r2SCAN+U, at 300 K with vibrations run on ZnCr2O4 in Fd-3m finished: mean atomic volume at T = 300 K including lattice vibrations from r2SCAN with a Hubbard U correction = 10.42 A^3/atom; vs experiment: volume 10.32 Å³/atom (298 K, diffraction)
r2SCAN+U, at 300 K with vibrations run on Al₃CrO₆ in R3, no. 146 finished: mean atomic volume at T = 300 K including lattice vibrations from r2SCAN with a Hubbard U correction = 8.92 A^3/atom
r2SCAN+U, at 300 K with vibrations run on BeMnF₄ in I4₁/amd, no. 141 finished: mean atomic volume at T = 300 K including lattice vibrations from r2SCAN with a Hubbard U correction = 10.91 A^3/atom
r2SCAN+U, at 300 K with vibrations run on NiMo₂O₇ in R3̄, no. 148 finished: mean atomic volume at T = 300 K including lattice vibrations from r2SCAN with a Hubbard U correction = 18.25 A^3/atom
r2SCAN+U, at 300 K with vibrations run on K₂Fe₄O₇ in P3̄1m, no. 162 finished: mean atomic volume at T = 300 K including lattice vibrations from r2SCAN with a Hubbard U correction = 12.56 A^3/atom